First-principles data

According to rev-vdW-DF2, SbPO4 (space group P21/m) has a calculated minimum direct band gap of 4.32 eV. According to hybrid DFT (HSE06), orthorhombic samarium sesquitelluride (space group Pnma) (remark: 4f levels left out) has a calculated minimum direct band gap of 0.45 eV. Experimentally, it has a band gap of 0.7 eV. At the hybrid DFT (HSE06) level, SnSb12O20 (space group I23) shows a calculated minimum direct band gap of 3.72 eV. According to hybrid DFT (HSE06), SnHgAg2Te3S (space group Cm) has a calculated minimum direct band gap of 0.57 eV and a bandgap calculated with spin–orbit coupling (SOC) of 0.41 eV. According to hybrid DFT (HSE06), tetragonal KTlGeTe$_5$ (space group I4/mcm) has a calculated minimum direct band gap of 0.37 eV and a bandgap calculated with spin–orbit coupling (SOC) of 0.26 eV. According to hybrid DFT (HSE06), rhombohedral LuGa(BO$_3$)$_2$ (space group R-3) has a calculated minimum direct band gap of 7.03 eV, a mass density of 6.07 g/cm^3 and an energy above the convex hull of competing phases of 7 meV atom⁻¹. According to hybrid DFT (HSE06), monoclinic Bi$_3$SbSe$_3$ (space group P2$_1$/m) has a calculated minimum direct band gap of 0.76 eV and a bandgap calculated with spin–orbit coupling (SOC) of 0.00 eV. At the hybrid DFT (HSE06) level, trigonal K$_3$BrCl$_2$ (space group P-3m1) shows a calculated minimum direct band gap of 5.80 eV and a bandgap calculated with spin–orbit coupling (SOC) of 5.63 eV.